r2SCAN predicts that GaAlNP (P3m1) (-2% biaxial strain in the (0001) plane) has a strain-induced change in total energy of 11.20 meV atom⁻¹ and a direction-averaged in-plane stress σ$_{ip}$ (positive for tension) of -6.055 GPa. PET-MAD-S 1.6 (machine-learned potential) predicts that YAlN$_2$ (R-3m) has an E$_{form}$ of -1.5 eV atom⁻¹. PBE predicts that Ti$_4$VCN$_4$ (R3m) has a N(E) within ~0.2 eV of E$_F$ of 0.477 states/eV per atom. SevenNet-l3i5+D3(BJ) (machine-learned potential) predicts that magnesium titanium trioxide (P4mm) (remark: without LO-TO splitting) has a highest Γ-point phonon frequency of 821 cm-1. As measured, MgTiO3 (R-3) has a highest zone-centre phonon of 714 cm⁻¹ (powder, 293 K, Raman spectroscopy).